tetragonal PtB (P4/nmm) was studied in hybrid DFT (HSE06), where its cell volume per atom equals 11.4 A^3/atom. Experiment gives PtB (P63/mmc) a volume of 9.91 Å³/atom (diffraction).
BaPtSe (P63/mmc) was studied in PET-OMAD-S (machine-learned potential), where its cell volume per atom equals 24.9 A^3/atom.
Within DFT (r2SCAN), Hg2ZnSeTe2 (Cm) is found to have a frequency of the lowest Γ-point optical mode (negative values denote imaginary frequencies) of 21.08 1/cm, a direction-averaged lattice contribution to the thermal conductivity at 300 K of 0.935 W/m-K and a directionally averaged lattice thermal conductivity at 300 K without isotope scattering of 0.936 W/m-K.
monoclinic LiLu₂RuO₆ (P2₁/c) (ε_[010] = -1.6%, uniaxial) was studied in HISS, where its computed band gap Eg equals 3.22 eV.